CsGeVO4 (P3m1) by r²SCAN+rVV10 => average volume per atom 19.9 Å3/atom
Li8GeO6 (R-3) by DFT-HSE06 => average volume per atom 7.9 Å3/atom; vs expt.: Li8GeO6 (P63cm): volume = 9.37 Å³/atom (diffraction)
LiSc4Ru2Al (P4/mmm) by DFT-r2SCAN => average volume per atom 18.2 Å3/atom
WO2F (P4/mmm), no spin by r²SCAN+rVV10 => average volume per atom 14.3 Å3/atom
SrPt2Ge2 (P4/nmm) by r²SCAN+rVV10 => average volume per atom 19.4 Å3/atom
YCH (C2/m) by DFT-r2SCAN => average volume per atom 13.0 Å3/atom
ThMg2C2 (P-3m1) by r²SCAN+rVV10 => average volume per atom 15.7 Å3/atom
K3Na2Hg3 (P6_3/mcm) by r²SCAN+rVV10 => average volume per atom 34.3 Å3/atom
Pd3GaAl5 (P3m1) by DFT-r2SCAN => average volume per atom 17.1 Å3/atom
PtTe (R-3m) by vdW-DF-cx => average volume per atom 23.9 Å3/atom; vs expt.: volume = 22.65 Å³/atom (diffraction)
Rb2CdTiO4 (I-4) by DFT (LDA) => average volume per atom 17.3 Å3/atom
NaGeNbO5 (Cc) by r²SCAN+rVV10 => average volume per atom 12.7 Å3/atom; vs expt.: NaGeNbO5 (P21/c): volume = 12.87 Å³/atom (diffraction)
ordered Cd0.5Zn0.5Te (P-4m2) by DFT-r2SCAN => average volume per atom 31.8 Å3/atom
Hg4TaCl6 (C2/m) by r²SCAN+rVV10 => average volume per atom 24.7 Å3/atom
Tl3BO3 (P6_3/m) by DFT-r2SCAN => average volume per atom 20.1 Å3/atom; vs expt.: volume = 20.09 Å³/atom (diffraction)
mitrofanovite Pt3Te4 (R-3m) by rev-vdW-DF2 => average volume per atom 23.9 Å3/atom; vs expt.: volume = 23.21 Å³/atom (diffraction)